Formula & Symmetry & Case & Functional & Remark & Atomic volume [Å3/atom] & lab value \\
\hline
rhombohedral Al$_{4}$P$_{3}$As & R3m, rhombohedral & +0.5% [11$\bar{2}$0] uniaxial strain & PBEsol & - & 21.1 & - \\
Sr3LaTaAl3O12 & Amm2 & -0.8% uniaxial strain along [100] & PBEsol & - & 11.4 & - \\
CdCu5O6 & Cm & - & PBE & doubtful & 12.3 & - \\
anatase-type ZrO2 & I41/amd & - & rigid-ion Morse (force field) & - & 14.2 & ZrO2 (P21/c): volume 11.70 Å³/atom (diffraction) \\